First-principles data

At the r2SCAN level, B6 Co2 La1 (space group #71) shows an elastic stiffness constant C11 of 416 GPa, an elastic stiffness constant C12 of 163 GPa, an elastic stiffness constant C13 of 72.8 GPa, an elastic stiffness constant C22 of 368 GPa, an elastic stiffness constant C23 of 143 GPa and an elastic stiffness constant C33 of 524 GPa. According to r2SCAN, Ga2 Pt2 Rh1 (space group #164) has a n(Rh 4d) per atom summed over filled states of 8.4, a DOS-weighted average of E − E_F over occupied Rh 4d states of -2.31 eV, a n(Pt 5d) per atom summed over filled states of 9.0, a DOS-weighted average of E − E_F over occupied Pt 5d states of -3.52 eV, a n(Ga 4s) per atom summed over filled states of 1.1 and a DOS-weighted average of E − E_F over occupied Ga 4s states of -7.71 eV. At the HSE06 level, Cl6 Cs1 Cu2 Sb1 (space group #148) shows a calculated energy gap of 3.32 eV. At the r2SCAN level, Ga1 Ir4 La2 Si3 (space group #115) shows an electronic density of states N(E_F) with SO coupling of 0.51 per eV per atom. According to HSE06, C14H14CdN4S2 (space group #14) has a calculated smallest valence-to-conduction band separation at the same k-point of 4.50 eV and a calculated energy gap including spin-orbit interaction of 4.49 eV. At the r2SCAN level, Ba1 Ca5 Sr6 (space group #71) shows a plasma frequency ω_p of 2.44 eV, a root mean square (RMS) electron velocity on the Fermi surface of 3.34 ×10⁵ m/s, a product of electrical resistivity ρ and carrier mean free path λ of 30.5 ×10⁻¹⁶ Ω m², a smallest intraband plasma frequency of 2.37 eV, an ω_p,max of 2.52 eV and a ρ × λ (best axis) of 29.5 ×10⁻¹⁶ Ω m². According to r2SCAN+U, O2 V1 (space group #87) has a V-site V_zz of 3.30 ×10²¹ V/m², an EFG asymmetry parameter η at the V site of 0.15, a magnitude of C_Q(V) of 4.15 MHz and a highest pure quadrupole resonance frequency of vanadium of 0.888 MHz. At the r2SCAN level, Ga1 In1 O3 (space group #148) shows an energy separation between the two highest valence bands of 0.03 eV. According to r2SCAN, Al1 Pd2 Y2 (space group #71) has a CIE L* of 80, a redness (a*) of 0.00, a CIELAB yellow-blue coordinate b* of 20 and a C*_ab of 20. According to r2SCAN, orthorhombic LiMgN has an elastic stiffness constant C11 of 207 GPa, an elastic stiffness constant C12 of 87.5 GPa, an elastic stiffness constant C13 of 18.3 GPa, an elastic stiffness constant C22 of 209 GPa, an elastic stiffness constant C23 of 27.1 GPa and an elastic stiffness constant C33 of 254 GPa. At the r2SCAN level, As2 Rh1 Si3 (space group #1) shows a mean net atomic charge of Rh from Bader analysis of -0.78 e, a mean net atomic charge of Si from Bader analysis of 0.90 e and a mean net atomic charge of As from Bader analysis of -0.96 e. At the r2SCAN level, Si5 Yb3 (space group #189) shows a formation energy of -0.59 eV/atom. Experiment gives it a formation enthalpy of -330 kJ/mol, or -0.428 eV/atom (298 K, Knudsen effusion mass spectrometry and weight loss).